DFT results

Crystal  Symmetry  Method  Result  measured
EuPb₂S₃  No. 164  r²SCAN+rVV10  states at the Fermi level 0.060 per eV per atom  -
CuLiO₄V  No. 74  r²SCAN shifted to the HSE06 gap  refractive index at long wavelengths 2.11; electronic permittivity 4.45; refractive index at 589 nm 2.17; birefringence at long wavelengths 0.164; birefringence at 589 nm 0.186; Abbe number 24  -
C₁₈H₁₄N₈  No. 2  r²SCAN+rVV10  volume 10 Å³/atom  volume = 10.39 Å³/atom (294 K, diffraction)
Ni₂Sb  No. 129  DFT-r2SCAN  volume 14 Å³/atom  -